Simulation summary

compound & symmetry & case & experimental value & functional & remark & result \\
\hline
trigonal TiNbCN & P3m1, No. 156 & (11-20) slab, film thickness 5.9 Å & - & PBEsol & - & computed VBM–CBM gap 0.0 eV \\
tetragonal Au$_3$Cu & P4/mmm, No. 123 & In$_{\mathrm{Au}}$ (site 1 of 2), biaxial ε$_∥$ = +1.5% on (001), doping level 1/24 & - & PBE & - & lattice parameter along the a axis 4.106 Å; average of the 12 shortest interatomic distances from the doping site 2.902 Å; ΔV$_{atom}$/V$_{atom}$ 0.575 % \\
elpasolite Cs$_2$LiYCl$_6$ & Fm-3m, No. 225 & Tl$_{\mathrm{Cs}}$, site fraction 1/8 & undoped Cs2LiYCl6 (Fm-3m): band gap 7.5 eV (estimate from optical spectroscopy) & LDA & - & computed maximum bandgap in the neighbourhood of the Fermi energy 4.629 eV; computed ε(lowest unoccupied) − ε(highest occupied) 4.629 eV \\
orthorhombic HfWO$_4$ & Cmmm, No. 65 & (010) slab, film thickness 6.9 Å & - & r2SCAN & - & surface energy per unit area 1.0 J m⁻² \\
orthorhombic IrPd$_2$ & Cmmm, No. 65 & - & - & PBEsol & - & lattice parameter along the a axis 3.854 Å; lattice constant b 11.59 Å; cell parameter along the c axis 3.850 Å; theoretical density 15.64 g/cm^3; average nearest-neighbor distance ⟨d$_{NN}$⟩ 2.684 Å; minimum nearest-neighbour distance 2.645 Å \\
hexagonal WVS4 & P-6m2, no. 187 & substitutional I on the S site (I_S) (next to 3 W), 1-in-16 replacement & - & PBE & - & DOS within ~0.4 eV of E$_F$ 0.332 states/eV per atom; spin polarisation near the Fermi level -14.03 %; total spin magnetic moment of the cell 1.253 μB; largest atomic spin magnetic moment 0.306 μB \\
TaNb2Ge6 & C222 & - & - & PET-MAD-S 1.6 (machine-learned potential) & - & V/N 16 A^3/atom \\
tetragonal Ta$_3$Ga$_2$ & P4/mbm, No. 127 & (100) slab, film thickness 3.4 Å & - & PBEsol & - & average nearest-neighbor distance ⟨d$_{NN}$⟩ 2.695 Å; height difference between the highest and lowest nuclei in the film 2.536 Å; minimum nearest-neighbour distance 2.686 Å \\
stishovite (SiO$_2$) & P4$_2$/mnm, No. 136 & (100) slab, film thickness 8.4 Å & SiO2 (amorphous): ionisation energy 9.4 eV & PBEsol & - & ionisation energy 8.7 eV \\
cubic W$_5$Au$_3$ & Im-3m, No. 229 & - & - & r2SCAN & - & V/N 16 A^3/atom \\
BiF3 & Pnma & (001) surface, 7.6 Å film & - & PBEsol & - & electron affinity (EA) 3.4 eV \\
monoclinic ordered Al$_{0.6}$In$_{0.2}$Ga$_{0.2}$As & Pm, No. 6 & - & - & r2SCAN & - & hole eff. mass (directional harmonic avg.) 0.224 m0; energy of mixing ΔE$_{mix}$ (reference states: In$_4$GaAs$_5$ and Al$_4$GaAs$_5$, both in space group Cm) 6.495 meV/atom \\
rhombohedral NbSSe & R3m, No. 160 & free-standing 2D crystal, N = 4 layers & - & LDA (VWN) & - & computed VBM–CBM gap 0.0 eV \\
rhombohedral CrCl$_3$ & R-3, No. 148 & free-standing 2D crystal, N = 2 layers & CrCl3 (2D monolayer of edge-sharing CrCl6 octahedra, R-3): band gap 2.68 eV (monolayer, film, 4.3 K, scanning tunnelling spectroscopy) & r²SCAN+rVV10 & - & computed VBM–CBM gap 2.5 eV \\
trigonal Ca$_6$As$_3$BrCl$_2$ & P31m, No. 157 & - & - & PET-OMat-S (machine-learned potential) & - & VRH shear modulus G 8.42 GPa; Young's modulus E in the Hill approximation 23.24 GPa; frequency of the highest optical mode at Γ in the computed cell 239.4 cm-1; energy of mixing ΔE$_{mix}$ (reference states: Ca$_2$AsCl and Ca$_2$AsBr, both in space group P3m1) 1.991 meV/atom; Poisson's ratio (Hill) 0.381 \\
AgSn2 & Fm-3m & Al substituting for Sn, 1 in 16 & - & r2SCAN & doubtful & DOS within ~0.4 eV of E$_F$ 0.457 states/eV per atom \\
monoclinic Ta$_3$Nb$_4$VN$_8$ & Cm, No. 8 & - & - & PBE & - & DOS within ~0.4 eV of E$_F$ 0.121 states/eV per atom \\
triclinic BiSbP$_2$O$_{10}$ & P-1, No. 2 & - & - & PBE & - & E$_{form}$ -1.6 eV atom⁻¹ \\
cubic Rb$_2$WCl$_6$ & Fm-3m, No. 225 & V$_{\mathrm{W}}^{0}$, 36-atom simulation cell & - & PBE & - & mean radial displacement of the defect's first coordination shell (positive outward) 0.583 Å; max. displacement of host atoms 0.648 Å \\
rhombohedral Bi$_2$Se$_3$ & - & free-standing 2D crystal, N = 3 layers & - & MACE-MPA-0+D3(BJ) (machine-learned potential) & - & cleavage energy E$_{cl}$ 0.4 J m⁻² \\
2H-GaAs & - & (10-10) slab, film thickness 13.8 Å & GaAs (F-43m): electron affinity 4.07 eV (300 K) & PBE+D3(BJ) & - & electron affinity (EA) 3.8 eV \\
monoclinic HfAl$_3$ & C2/m, No. 12 & Mo$_{\mathrm{Hf}}$, site fraction 1/8 & - & PBEsol & - & lattice parameter along the a axis 5.580 Å; lattice constant b 5.579 Å; cell parameter along the c axis 8.942 Å; average of the 12 shortest interatomic distances from the doping site 2.828 Å; ΔV$_{atom}$/V$_{atom}$ -1.534 % \\
orthorhombic Sc$_3$BiO$_4$S$_2$ & Amm2, No. 38 & - & - & PBEsol & - & mean Sc–neighbor distance (4 nearest neighbors) 2.063 Å \\
monoclinic MnSe$_2$O$_6$ & P2$_1$/c, No. 14 & Sb$_{\mathrm{Se}}$, with 12.5% antimony & - & r2SCAN & - & lattice parameter along the a axis 5.101 Å; lattice constant b 6.734 Å; cell parameter along the c axis 8.852 Å; average of the 3 shortest interatomic distances from the doping site 1.935 Å; ΔV$_{atom}$/V$_{atom}$ 0.319 % \\
orthorhombic SnPbSi$_2$Ge$_4$ & Fmm2, No. 42 & - & - & PET-OMAD-S (machine-learned potential) & - & E$_{form}$ 0.2 eV atom⁻¹ \\
TiAl & P4/nmm & (100) surface, 9.8 Å film & - & r²SCAN+rVV10 & - & DOS within ~0.2 eV of E$_F$ 0.877 states/eV per atom \\
B2 AlRu & - & - & - & PBEsol & - & DOS within ~0.4 eV of E$_F$ 0.755 states/eV per atom \\
rhombohedral CoCuSi$_4$ & R-3m, No. 166 & - & - & PBEsol & - & E$_{form}$ -0.3 eV atom⁻¹ \\
tetragonal ordered Zn$_2$Ge$_{0.5}$Si$_{0.5}$O$_4$ & I-4, No. 82 & V$_{\mathrm{O}}^{0}$ (next to 1 Si), 42-atom simulation cell, with respect to the elemental phases & - & PBE & - & formation energy E$_f$ 4.9 eV \\
rock-salt HfN & Fm-3m & (001) surface, 11.3 Å film & - & revPBE & - & DOS within ~0.2 eV of E$_F$ 0.292 states/eV per atom \\
tetragonal ordered Sr$_{0.5}$Ca$_{0.5}$F$_2$ & P4/mmm, No. 123 & Bi$_{\mathrm{Ca}}$, site fraction 1/4 & - & RPBE+D3 & - & total spin magnetic moment of the cell 0.999 μB; largest atomic spin magnetic moment 0.590 μB \\
orthorhombic CoNiSi$_2$ & Pmc2$_1$, No. 26 & (010) slab, film thickness 17.5 Å & - & r2SCAN & doubtful: it includes the strain energy of another functional's geometry & surface energy per unit area 3.2 J m⁻² \\